DFT results

At the HSE06 level, GaAgFr₂F₆ [#225] shows a calculated Eg (direct) of 4.79 eV, a calculated SOC-corrected band gap of 4.73 eV and a calculated direct band gap with SOC of 4.73 eV.

According to r2SCAN, Tb₂SiO₄Se [#57] (remark: 4f levels left out) has a calculated Eg (direct) of 3.17 eV.

According to HSE06, Fe₃Sr₂O₃S₂ [#55] has a calculated Eg (direct) of 3.12 eV.

At the GW (G0W0@r²SCAN) level, red lead (Pb₃O₄) shows a calculated Eg (direct) of 2.59 eV, a QP weight at the VBM of 0.76, a quasiparticle weight at the conduction band minimum of 0.79, a calculated SOC-corrected band gap of 2.47 eV and a calculated direct band gap with SOC of 2.53 eV. When it is measured, the band gap is 2.1 eV (powder, optical).

At the HSE06 level, CuEuTeO₆ [#163] shows a calculated Eg (direct) of 2.91 eV.

According to HSE06, Hf2PdPtSn2 [Pm] has a calculated Eg (direct) of 0.86 eV, a calculated SOC-corrected band gap of 0.73 eV and a calculated direct band gap with SOC of 0.82 eV.

At the HSE06 level, V₃CrO₁₀ [#115] shows a calculated Eg (direct) of 1.36 eV.

At the HSE06 level, KNi2Se3 [R-3m] shows a calculated Eg (direct) of 1.06 eV and a calculated SOC-corrected band gap of 0.97 eV.

At the r²SCAN+rVV10 level, C₁₃H₁₄O₇ [#15] shows a calculated Eg (direct) of 2.73 eV.

At the HSE06 level, CoLa₄O₈ [#15] shows a calculated Eg (direct) of 2.72 eV.

At the HSE06 level, CrCuCaS₃ [#11] shows a calculated Eg (direct) of 1.45 eV.

At the r²SCAN+rVV10 level, Tl₅At₂F₃ [#12] shows a calculated Eg (direct) of 2.18 eV, a calculated SOC-corrected band gap of 1.27 eV and a calculated direct band gap with SOC of 1.69 eV.

According to HSE06, Ir₂CaAs₂ [#154] has a calculated Eg (direct) of 0.69 eV, a calculated SOC-corrected band gap of 0.54 eV and a calculated direct band gap with SOC of 0.54 eV.

According to HSE06, UNa₃F₇ [#8] has a calculated Eg (direct) of 3.57 eV.

At the r2SCAN level, Ca7RuN6 [Pbcn] shows a calculated Eg (direct) of 0.55 eV.

According to HSE06, Cu2SnF8 [C2/m] has a calculated Eg (direct) of 4.41 eV and a calculated SOC-corrected band gap of 4.00 eV.